Computed values

rVV10 gives C2H6Cd (space group P21/c, no. 14) (on the lattice of C2H6Zn) (remark: doubtful) a directionally averaged hole effective mass (harmonic mean) of 1.978 m_e.

SG4 gives KIn3As2Se2 (space group P-4m2, no. 115) a lowest ω_opt(Γ) (< 0 if imaginary) of 25.53 1/cm.

MACE-MPA-0 (machine-learned potential) gives CeCu2Si2 (space group I4/mmm, no. 139) (at 8 GPa) (remark: without LO-TO splitting) a highest-frequency Γ mode without LO–TO splitting of 462 1/cm.

EV93 gives ScPd3B (space group Pm-3m) (on the lattice of LaPd3B) a N(E) within ~0.2 eV of EF of 0.796 states/eV per atom.

vdW-DF predicts that RhNiAgRu3 (space group Amm2) has a calculated bandgap of 0.00 eV.

HISS gives Tl2FeSe2 (space group Ibam) (remark: not the ground state) a calculated bandgap of 1.58 eV.

r²SCAN gives NaPb2Fe2N3 (space group C2/c, no. 15) (remark: doubtful) an E_f of 0.26 eV atom⁻¹.

PET-OMat-S (machine-learned potential) predicts that Cs2CaClI3 (space group Immm) (remark: without LO-TO splitting) has a highest-frequency Γ mode without LO–TO splitting of 232 1/cm.

PET-OMat-S (machine-learned potential) predicts that RhPdNi2Si2 (space group P4mm, no. 99) has a bulk modulus of 197 GPa.

SCAN predicts that LaTlInAsSe4 (space group P2/m, no. 10) has a N(E) within ~0.2 eV of EF of 0.041 states/eV per atom.

vdW-DF3-opt2 predicts that TiRe2S4Se2 (space group P3m1, no. 156) (at 4 GPa) has a N(E) within ~0.2 eV of EF of 0.670 states/eV per atom.

DFT-LDA predicts that Nb3Cr5C4 (space group P4mm) (spins ferromagnetic) (remark: doubtful: it includes the strain energy of another functional's geometry) has an E_f of -0.25 eV atom⁻¹.

MACE-MPA-0 (machine-learned potential) gives YCo2NiGa4 (space group R-3m) an E_f of -0.41 eV atom⁻¹.

r²SCAN gives Pd8Sn3 (space group C2/m, no. 12) a N(E) within ~0.4 eV of EF of 0.391 states/eV per atom, a GH of 37.48 GPa, an E_Hill of 104.2 GPa, a νH of 0.391, a vL (polycrystal) of 4.318 km s⁻¹ and a S-wave velocity of the polycrystalline material of 1.827 km s⁻¹.

HSE06+D3 gives HSbSe2 (space group C2/m) a calculated Eg^dir of 1.832 eV and an optical transition energy (median) of 4.450 eV.

GGA-PBEsol predicts that UPdGe (space group P-62m) has an E_f of -0.27 eV atom⁻¹.

r2SCAN+D3(BJ) predicts that V2MoTe6 (space group C2/m) has an average volume per atom of 25.0 A^3/atom.

r²SCAN gives SrEuGa8 (space group C2/m) a magnetic moment per atom of 0.69 Bohr magnetons per atom.

Experiment gives unstrained Li3TaO4 (C2/c) a volume of 9.43 Å³/atom (293 K, diffraction). r²SCAN predicts that β-Li3TaO4 (space group C2/c, no. 15) (+2% uniaxial strain along [001]) has an average volume per atom of 9.4 A^3/atom.

GGA-PBEsol predicts that Cs2PbTe2 (space group Ibam, no. 72) (-2.4% biaxial strain in the (001) plane) has a calculated Eg^dir of 1.674 eV.

r²SCAN gives MgHg2ZnTe4 (space group P-4m2, no. 115) an E_f of -0.49 eV atom⁻¹.

HSE06+D3(BJ) gives TaWSSe3 (space group P-3m1) (at 4 GPa) a calculated bandgap of 0.00 eV.

N12 predicts that Ta4TiSSe9 (space group R3m, no. 160) has a N(E) within ~0.4 eV of EF of 0.623 states/eV per atom.

PET-OMat-S (machine-learned potential) gives zinc-blende AlAs (-3% biaxial strain in the (001) plane) an E(ε) − E(0) of 15.16 meV per atom and a mean in-plane stress (negative in compression) of -3.533 GPa.